First-principles data

Calculations on CuMgInTe3 (No. 20) with HSE yield a volume per atom of 31.6 A^3/atom.
With r2SCANh, we obtain for K3MoO4 (No. 31) a volume per atom of 20.9 A^3/atom.
With r²SCAN, we obtain for YAlSe3 (Pnma) a volume per atom of 23.9 A^3/atom.
With rev-vdW-DF2, we obtain for B2F4 (P21/c) a volume per atom of 13.7 A^3/atom. As measured, it has a volume of 14.07 Å³/atom (diffraction).
Calculations on Ce2Pt8B (No. 38) with r²SCAN yield a volume per atom of 17.6 A^3/atom.
With r²SCAN, we obtain for NaCa3Si2N5 (No. 15) a volume per atom of 12.8 A^3/atom.
With r2SCAN+rVV10, we obtain for BiCu3Se4 (No. 121) a volume per atom of 23.0 A^3/atom.
Calculations on PdV2O6 (No. 2) with r2SCAN+U yield a volume per atom of 11.4 A^3/atom.
With GGA-PBEsol, we obtain for Cr2C (No. 162) a volume per atom of 9.6 A^3/atom.
Calculations on SbSe (No. 164) with r2SCAN+rVV10 yield a volume per atom of 28.1 A^3/atom.
Calculations on MnVO4 (No. 63) with r2SCAN+U+rVV10 yield a volume per atom of 11.6 A^3/atom.
Calculations on Sc6SbSe4 (No. 63) with r²SCAN yield a volume per atom of 21.4 A^3/atom.
Calculations on GaS2 (No. 2) with r2SCAN+rVV10 yield a volume per atom of 22.2 A^3/atom.
With r2SCAN+rVV10, we obtain for RbTlHfSe3 (No. 11) a volume per atom of 29.1 A^3/atom.
With r²SCAN, we obtain for LaYIn6 (No. 123) a volume per atom of 25.8 A^3/atom.
Calculations on NiV11O18 (No. 1) with r2SCAN+U yield a volume per atom of 10.1 A^3/atom.
With r²SCAN, we obtain for CaTaB4 (No. 55) a volume per atom of 11.0 A^3/atom.
With r2SCAN+rVV10, we obtain for KNa2GdBr6 (R3) a volume per atom of 32.4 A^3/atom.
Calculations on SbNS2F6 (No. 12) with rev-vdW-DF2 yield a volume per atom of 16.9 A^3/atom.
Calculations on Ti2Ta2C3 (No. 166) with r²SCAN yield a volume per atom of 11.7 A^3/atom.
Calculations on Y2ZrN3 (No. 12) with r²SCAN yield a volume per atom of 13.6 A^3/atom.
With r²SCAN, we obtain for CsNb(PO4)2 (No. 12) a volume per atom of 16.9 A^3/atom. In the lab, it shows a volume of 16.70 Å³/atom (diffraction).
Calculations on In2F3 (No. 14) with r²SCAN yield a volume per atom of 19.2 A^3/atom.
With r²SCAN, we obtain for InV2O6 (No. 12) a volume per atom of 11.4 A^3/atom.
With r²SCAN, we obtain for MgNi5Be4 (P4/mmm) a volume per atom of 9.6 A^3/atom.
With r²SCAN, we obtain for α-CaAlF5 a volume per atom of 13.1 A^3/atom. Experiment gives it a volume of 13.09 Å³/atom (diffraction).
Calculations on TlPb (No. 166) with r²SCAN yield a volume per atom of 30.6 A^3/atom.
Calculations on Cu2InSe3 (No. 9) with r²SCAN yield a volume per atom of 23.0 A^3/atom.
Calculations on SbPO4 (No. 11) with r2SCAN+rVV10 yield a volume per atom of 13.4 A^3/atom.
With r²SCAN, we obtain for Li2HgSiO4 (I-42m) a volume per atom of 11.1 A^3/atom.
With r2SCAN0, we obtain for BaAl2O(BO3)2 (No. 155) a volume per atom of 14.7 A^3/atom.
Calculations on Zr2Mn3Ni (No. 166) with r²SCAN yield a volume per atom of 16.0 A^3/atom.